Within HSE06 hybrid DFT, willemite-type zinc germanate is found to have a computed Eg^dir of 4.07 eV and a computed SOC-corrected band gap of 4.07 eV. Experimentally, it has a band gap of 4.6 eV (willemite) and a band gap of 4.9 eV (300 K).

BaSr3Sb2O in I4mm was studied in HSE06 hybrid DFT, where its computed Eg^dir equals 1.34 eV and its computed SOC-corrected band gap equals 1.13 eV.

2H-barium manganite in P63/mmc, hexagonal was studied in HSE06 hybrid DFT, where its computed Eg^dir equals 3.97 eV, its volumetric mass density equals 5.86 g cm⁻³ and its energy above the convex hull of competing phases equals -24 meV/atom. Measurements on BaMnO3 (β, hexagonal, P63/mmc) find a density of 6.07 g/cm³ (pycnometry).

xenotime yttrium phosphate in I41/amd, tetragonal was studied in HSE06 hybrid DFT, where its computed Eg^dir equals 8.05 eV, its volumetric mass density equals 4.25 g cm⁻³ and its energy above the convex hull of competing phases equals -173 meV/atom. As measured, YPO4 (I41/amd) has an optical gap of 8.55 eV (powder, 7 K, exciton peak in VUV luminescence excitation spectrum) and a density of 4.307 g/cm³ (xenotime, 298 K).

Within HSE06 hybrid DFT, Cu2GeTeSe2 in Imm2, orthorhombic is found to have a computed Eg^dir of 0.57 eV and a computed SOC-corrected band gap of 0.40 eV.

Within HSE06 hybrid DFT, alpha-potassium bifluoride in I4/mcm, tetragonal is found to have a computed Eg^dir of 9.54 eV.

CsNa2F3 in Immm was studied in HSE06 hybrid DFT, where its computed Eg^dir equals 7.92 eV.

GaHg2AgSe4 in I-42m, tetragonal was studied in HSE06 hybrid DFT, where its computed Eg^dir equals 0.60 eV and its computed SOC-corrected band gap equals 0.51 eV.

Within HSE06 hybrid DFT, indium monoxide in I4/mmm, tetragonal is found to have a computed Eg^dir of 1.64 eV.

Cu2InBSe4 in I-4 was studied in HSE06 hybrid DFT, where its computed Eg^dir equals 1.71 eV and its computed SOC-corrected band gap equals 1.62 eV.

β-tellurium trioxide was studied in HSE06 hybrid DFT, where its computed Eg^dir equals 3.05 eV and its computed SOC-corrected band gap equals 3.03 eV. Experimentally, it has a band gap of 3.25 eV (VF3-type rhombohedral (phase I, beta-TeO3), powder).

SnMg2SiP4 in I-4, tetragonal was studied in HSE06 hybrid DFT, where its computed Eg^dir equals 2.32 eV.

WCa2O5 in P21/c, monoclinic was studied in r2SCAN+U, where its computed Eg^dir equals 3.38 eV.

ordered BaSe0.5S0.5 in R-3m, rhombohedral was studied in HSE06 hybrid DFT, where its computed Eg^dir equals 3.10 eV.

AlTlSiO4 in P21/c, monoclinic was studied in HSE06 hybrid DFT, where its computed Eg^dir equals 4.87 eV.

TbNaSi2O6 in P-1, triclinic was studied in HSE06 hybrid DFT (remark: 4f levels left out), where its computed Eg^dir equals 6.04 eV.